Crystal & Symmetry & System & experimental value & Method & Remark & Result \\
\hline
fluorite CaF2 & - & -0.75% uniaxial deformation along [111] & unstrained CaF2 (Fm-3m): exciton binding energy = 1 eV (single crystal, from exciton peak to conduction band bottom, spectra accuracy about 0.6 eV, X-ray emission/quantum yield spectra); unstrained CaF2 (fluorite, Fm-3m): refractive index = 1.43 (at 1000 nm) & G0W0+BSE & - & binding energy Eb of the lowest-energy direct exciton 1.317 eV; first bright exciton energy EX 9.768 eV; n_BSE(589 nm) 1.522 \\
Ba4Hf3O12Zr & No. 123 & - & - & HSE06+BSE & - & binding energy Eb of the lowest-energy direct exciton 0.451 eV; first bright exciton energy EX 4.593 eV; n_BSE(589 nm) 2.174 \\
K2NiF4-type Ca2SiO4 & I4/mmm & +2% biaxial strain in the (100) plane & unstrained Ca2SiO4 (β (larnite), P21/c): refractive index = 1.715 (at 589 nm) & HSE06+BSE & - & binding energy Eb of the lowest-energy direct exciton 0.602 eV; first bright exciton energy EX 6.232 eV; n_BSE(589 nm) 1.966 \\
O2Zr & No. 137 & +2% uniaxial deformation along [001] & O2Zr (tetragonal, P42/nmc): refractive index = 2.05 (film, visible region, approximate) & HSE06+BSE & - & binding energy Eb of the lowest-energy direct exciton 0.380 eV; first bright exciton energy EX 5.472 eV; n_BSE(589 nm) 2.331 \\
BaMg2O3 & No. 71 & - & - & HSE06+BSE & - & binding energy Eb of the lowest-energy direct exciton 0.504 eV; n_BSE(589 nm) 2.016 \\
CdNb2O6 & No. 12 & - & - & HSE06+BSE & - & binding energy Eb of the lowest-energy direct exciton 0.725 eV; n_BSE(589 nm) 2.160 \\
CaPbF4 & P4/mmm & - & - & HSE06+BSE & - & binding energy Eb of the lowest-energy direct exciton 1.121 eV; first bright exciton energy EX 4.913 eV; n_BSE(589 nm) 1.819 \\
AuC2K & No. 131 & - & - & G0W0+BSE & - & binding energy Eb of the lowest-energy direct exciton 0.725 eV; first bright exciton energy EX 3.067 eV; n_BSE(589 nm) 2.273 \\
CuKMgS2 & No. 13 & +4.5% shear, axes [001] and [010] & - & HSE06+BSE & - & binding energy Eb of the lowest-energy direct exciton 0.580 eV; n_BSE(589 nm) 2.271 \\
perovskite KZnF3 & Pm-3m & - & refractive index = 1.53 (at 589 nm) & HSE06+BSE & - & binding energy Eb of the lowest-energy direct exciton 1.188 eV; first bright exciton energy EX 6.884 eV; n_BSE(589 nm) 1.562 \\
HfLu2O5 & No. 15 & - & - & HSE06+BSE & doubtful & binding energy Eb of the lowest-energy direct exciton 0.570 eV; n_BSE(589 nm) 2.056 \\
F6GeHg & No. 148 & - & - & HSE06+BSE & - & binding energy Eb of the lowest-energy direct exciton 1.359 eV; n_BSE(589 nm) 1.665 \\
HNaTe & No. 11 & - & - & HSE06+BSE & - & binding energy Eb of the lowest-energy direct exciton 0.473 eV \\
HfMgO3 & No. 161 & - & - & G0W0+BSE & - & binding energy Eb of the lowest-energy direct exciton 0.807 eV; first bright exciton energy EX 6.620 eV; n_BSE(589 nm) 2.012 \\
F6PbTi & No. 225 & - & - & HSE06+BSE & - & binding energy Eb of the lowest-energy direct exciton 2.325 eV; first bright exciton energy EX 4.328 eV; n_BSE(589 nm) 1.772 \\
TlZnF3 & Pm-3m & - & - & HSE06+BSE & - & binding energy Eb of the lowest-energy direct exciton 0.593 eV; first bright exciton energy EX 4.580 eV; n_BSE(589 nm) 1.979 \\
CsHO & No. 36 & biaxially strained by -1.5% in the (001) plane & - & G0W0+BSE & - & binding energy Eb of the lowest-energy direct exciton 0.688 eV; n_BSE(589 nm) 1.782 \\
HfO8TiZr2 & No. 6 & biaxially strained by +3% in the (001) plane & - & G0W0+BSE & - & binding energy Eb of the lowest-energy direct exciton 1.424 eV; first bright exciton energy EX 4.500 eV; n_BSE(589 nm) 1.854 \\
AsLuO8PY & No. 119 & - & - & HSE06+BSE & doubtful & binding energy Eb of the lowest-energy direct exciton 1.084 eV; n_BSE(589 nm) 1.832 \\
CsF6SnTl & No. 149 & - & - & HSE06+BSE & - & binding energy Eb of the lowest-energy direct exciton 2.047 eV; first bright exciton energy EX 4.057 eV; n_BSE(589 nm) 1.657 \\
LaO3Sc & No. 194 & - & LaO3Sc (Pnma): refractive index = 2.15 (film, ellipsometry at 400 nm) & HSE06+BSE & doubtful & binding energy Eb of the lowest-energy direct exciton 0.544 eV; n_BSE(589 nm) 2.112 \\
GeMgO3 & No. 11 & - & GeMgO3 (phase not stated): refractive index = 1.759 (at 589 nm, greatest principal value) & HSE06+BSE & - & binding energy Eb of the lowest-energy direct exciton 0.873 eV; first bright exciton energy EX 4.544 eV; n_BSE(589 nm) 1.746 \\
Al2AsO8P & No. 65 & - & - & HSE06+BSE & - & binding energy Eb of the lowest-energy direct exciton 0.487 eV; n_BSE(589 nm) 1.855 \\
CK2N2 & No. 12 & - & - & HSE06+BSE & - & binding energy Eb of the lowest-energy direct exciton 1.119 eV; n_BSE(589 nm) 1.827 \\
Ca2O6TiZr & No. 12 & at the lattice parameters of Sr2ZrTiO6 & - & HSE06+BSE & - & binding energy Eb of the lowest-energy direct exciton 0.688 eV; n_BSE(589 nm) 2.307 \\
AgF5KORbTi & No. 44 & - & - & HSE06+BSE & - & binding energy Eb of the lowest-energy direct exciton 2.129 eV; first bright exciton energy EX 3.415 eV \\
AgF4Y & No. 123 & - & - & HSE06+BSE & - & binding energy Eb of the lowest-energy direct exciton 2.126 eV; reflectivity at 589 nm 5.871 %; refractive index at 589 nm 1.640 \\
BaO8Sb2Sn & No. 164 & - & - & HSE06+BSE & - & binding energy Eb of the lowest-energy direct exciton 0.721 eV; first bright exciton energy EX 2.484 eV \\
tetragonal HfO3Sr & - & biaxially strained by +0.75% in the (110) plane & - & HSE06+BSE & - & binding energy Eb of the lowest-energy direct exciton 0.549 eV; n_BSE(589 nm) 2.135 \\
LiAgB2O4 & I-4 & - & - & HSE06+BSE & - & binding energy Eb of the lowest-energy direct exciton 1.034 eV; first bright exciton energy EX 4.177 eV; n_BSE(589 nm) 1.849 \\
NO2 & P-1 & at 4 GPa & - & HSE06+BSE & - & binding energy Eb of the lowest-energy direct exciton 3.160 eV; first bright exciton energy EX 3.168 eV \\
LiAgF2 & P63/mmc & - & - & G0W0+BSE & - & binding energy Eb of the lowest-energy direct exciton 1.349 eV; first bright exciton energy EX 4.497 eV; n_BSE(589 nm) 1.743 \\